Computed values

formula & space group & case & theory & result & expt. \\
\hline
GeO$_2$ (germanium oxide) & I4$_1$/amd & - & SevenNet-l3i5+D3(BJ) (machine-learned potential) & average volume per atom 10.7 A^3/atom & GeO2 (P42/mnm): volume 9.26 Å³/atom (diffraction) \\
BiYSbO$_4$Br & I4/mmm & +0.75% biaxial strain parallel to (001) & GGA-PBEsol & energy difference ΔE with respect to the unstrained lattice 1.405 meV per atom; mean in-plane stress σ$_∥$ (positive = tensile) 1.828 GPa & - \\
WSi$_3$C$_4$ & P3m1 & +0.75% biaxial strain parallel to (0001) & GGA-PBE & average volume per atom 11.2 A^3/atom & - \\
InGa2AlO6 & Cm & -2% uniaxial strain along [001] & DFT-LDA & electron effective mass m* 0.24 mₑ & - \\